Calculated properties

## MgHgIn [Imm2]
r²SCAN, for the best-conducting or the mean polarisation results
energy of the lowest-lying plasmon mode for the most conducting or the mean polarization: 10.22 eV

## hexagonal zirconium tin nitride Zr2SnN [P63/mmc]
r²SCAN+rVV10 results
D_calc: 7.63 g cm⁻³
decomposition energy (negative if stable): 49 meV atom⁻¹
cohesive energy of the solid: 6.34 eV atom⁻¹
density of states at the Fermi energy: 0.41 per eV per atom

## orthorhombic La2O(IO3)(IO4) [Pca21]
DFT-HSE06 results
theoretical smallest direct gap: 2.88 eV

## tetragonal hafnium germanide Hf2Ge [I4/mcm]
DFT-r2SCAN results
average volume per atom: 19 Å3/atom

## orthorhombic Cu2ZnAl intermetallic [Pnma]
a learned potential, at 300 K with vibrations, on a structure that the potential relaxed and DFT didn't results
V(300 K) from an ML potential including phonons: 13.16 Å3/atom

## orthorhombic titanium silicide TiSi [Cmcm]
DFT-r2SCAN results
average volume per atom: 15 Å3/atom

## orthorhombic LuTeCl [Pmmn]
r²SCAN+D4 results
D_calc: 5.90 g cm⁻³
decomposition energy (negative if stable): 38 meV atom⁻¹

## LuAlF6 [Fm-3m]
PBE0 results
enthalpy of formation: -4.0 eV atom⁻¹

## monoclinic sodium chromium oxide Na2Cr2O7 [C2/m]
DFT-r2SCAN results
average volume per atom: 15 Å3/atom
observed: Na2Cr2O7 (P-1): volume = 14.97 Å³/atom (diffraction)

## triclinic KAlSi2O6 [P1]
r²SCAN, of the electrons alone, at long wavelengths results
refractive index: 1.492
birefringence: 0.009
observed: KAlSi2O6 (leucite, I41/a): refractive index = 1.509 (at 589 nm, 294 K), size of the birefringence = 0.001 (single crystal, at 589 nm)

## hexagonal KAu2Zn3 intermetallic [P6/mmm]
DFT-r2SCAN results
average volume per atom: 20 Å3/atom

## trigonal silver platinum bromide Ag2PtBr6 [P-3]
DFT-HSE06 results
theoretical smallest direct gap: 2.13 eV

## tetragonal platinum zinc tin antimonide Pt2Zn2SnSb [P-4m2]
r²SCAN+rVV10 results
integrated solar absorptance A_sol of an optically flat surface: 29 %

## cubic potassium thallium fluoride K3TlF4 [Pm-3m]
DFT (LDA) results
ε∞: 2.77
frequency of the softest optical mode at the Brillouin-zone center: 16 1/cm
maximum phonon frequency ω_max at Γ (with NAC): 315 1/cm
wavenumber span over which the real part of the dielectric function ε1 is negative, within 30 to 330 cm⁻¹: 177 1/cm

## tetragonal Li5I2Br3 [I4/mmm]
DFT-r2SCAN results
average volume per atom: 24 Å3/atom

## rhombohedral rubidium bromide RbBr3 [R-3m]
DFT-r2SCAN results
net spin moment: 0.0 μB/atom

## hexagonal scandium cobalt boride ScCo3B2 [P6/mmm]
DFT-r2SCAN results
D_calc: 6.69 g cm⁻³
decomposition energy (negative if stable): 9 meV atom⁻¹
cohesive energy of the solid: 5.56 eV atom⁻¹
density of states at the Fermi energy: 0.34 per eV per atom

## BiPo [P-3m1]
DFT-r2SCAN results
D_calc: 9.23 g cm⁻³
decomposition energy (negative if stable): 4 meV atom⁻¹
cohesive energy of the solid: 2.37 eV atom⁻¹
density of states at the Fermi energy: 0.03 per eV per atom

## orthorhombic potassium sodium lutetium fluoride KNaLuF5 [C2221], gap: HSE06, wavelength: 589, thickness: 500
r²SCAN+rVV10 with independent particles and HSE06's gap, where absorption reaches 1 per μm results
absorption onset (α = 1 μm⁻¹): 9.19 eV

## cubic lanthanum osmium arsenide LaOs4As12 [Im-3]
PBEsol, Reuss's bound at 300 K results
Reuss-averaged bulk modulus at room temperature (PBEsol): 140.7 GPa

## tetragonal MgGeN2 [I-42d], temperature: 300
r²SCAN+rVV10 results
r2SCAN-BTE phonon thermal conductivity at room temperature, maximised over all directions: 72.55 W/(m·K)
isotropic average of the lattice thermal conductivity tensor at room temperature without isotopic disorder (phonon Boltzmann equation, r2SCAN meta-GGA): 76.94 W/(m·K)
four-phonon scattering fraction for heat-carrying modes at room temperature from the Boltzmann transport equation with r2SCAN: 2 %
thermal-conductivity-weighted median phonon mean free path at room temperature from r2SCAN BTE calculations: 195.2 nm

## tetragonal HfZrAu intermetallic [I4mm]
DFT-r2SCAN results
enthalpy of formation: -0.5 eV atom⁻¹

## tetragonal sodium thallium aluminum sulfide Na2TlAlS4 [I-4]
DFT-HSE06 results
net spin moment: 0.0 μB/atom

## hexagonal LiPt intermetallic [P63/mmc]
DFT-r2SCAN results
enthalpy of formation: -0.6 eV atom⁻¹